{"compound": "CrO3", "space_group": "Ama2", "method": "r2SCAN and r2SCAN+rVV10", "low-frequency dielectric constant": 6}
{"compound": "cubic Y2O3", "space_group": "Ia-3", "experiment": "static permittivity = 15 (cubic)", "method": "r2SCAN", "low-frequency dielectric constant": 13}
{"compound": "BFeMgO4 warwickite", "method": "r2SCAN+U and HSE06", "low-frequency dielectric constant": 12}
{"compound": "perovskite CoF3Tl", "method": "r2SCAN+U and HSE06", "low-frequency dielectric constant": 15}
{"compound": "CoFeTa4O12", "space_group": "Cmmm", "method": "r2SCAN+U and PBEsol+U", "low-frequency dielectric constant": 32}
{"compound": "Ag2SnSeS2", "space_group": "Cmc21", "method": "r2SCAN and r2SCAN+rVV10", "low-frequency dielectric constant": 12}
{"compound": "F3Rh", "space_group": "R-3c, No. 167", "method": "r2SCAN", "low-frequency dielectric constant": 7}
{"compound": "BaGa4O7", "space_group": "P6_3/m, No. 176", "method": "r2SCAN", "low-frequency dielectric constant": 11}
{"compound": "Ba2BrH3", "space_group": "P-3m1, No. 164", "method": "r2SCAN", "low-frequency dielectric constant": 11}
{"compound": "AsAuCa2", "space_group": "Fm-3m, No. 225", "method": "r2SCAN", "low-frequency dielectric constant": 50}
{"compound": "zircon-type EuO4V", "experiment": "static permittivity = 11.6 (polycrystal, microwave dielectric measurement)", "method": "r2SCAN and HSE06", "low-frequency dielectric constant": 15}
{"compound": "Sr5Nb4O15", "space_group": "P-3c1", "experiment": "static permittivity = 45.2 (powder, microwave dielectric resonator)", "method": "r2SCAN", "low-frequency dielectric constant": 64}